Calculated properties

erbium tantalate [I41/amd, no. 141]
functional: PBEsol, at 300 K with vibrations
volume at 300 K with vibrations by PBEsol: 14.21 Å³ per atom
measured: ErTaO4 (P2/c): volume = 12.17 Å³/atom (diffraction)

Cu2Si3P5 [C2]
functional: PBEsol, at 300 K with vibrations
volume at 300 K with vibrations by PBEsol: 17.70 Å³ per atom

HfNb4SnC4 [R-3m]
functional: PBEsol, at 300 K with vibrations
volume at 300 K with vibrations by PBEsol: 13.22 Å³ per atom

K2LaBrF4 [P4/mmm, no. 123]
functional: PBEsol, at 300 K with vibrations
volume at 300 K with vibrations by PBEsol: 20.69 Å³ per atom

Pd3Pb2S2 [I213, no. 199]
functional: PBEsol, at 300 K with vibrations
volume at 300 K with vibrations by PBEsol: 20.54 Å³ per atom

GdCo2B6 [Immm, no. 71]
functional: PBEsol, at 300 K with vibrations
volume at 300 K with vibrations by PBEsol: 8.80 Å³ per atom

PrB2C2 [I4/mcm, no. 140]
functional: PBEsol, at 300 K with vibrations
volume at 300 K with vibrations by PBEsol: 11.19 Å³ per atom
measured: PrB2C2 (P4/mbm): volume = 11.07 Å³/atom (diffraction)

PaRhPb [F-43m, no. 216]
functional: PBEsol, at 300 K with vibrations
volume at 300 K with vibrations by PBEsol: 23.92 Å³ per atom

Ca3Mg [Pm-3m]
functional: PBEsol, at 300 K with vibrations
volume at 300 K with vibrations by PBEsol: 35.97 Å³ per atom

LiCu2Zn3 [P-3m1, no. 164]
functional: PBEsol, at 300 K with vibrations
volume at 300 K with vibrations by PBEsol: 12.67 Å³ per atom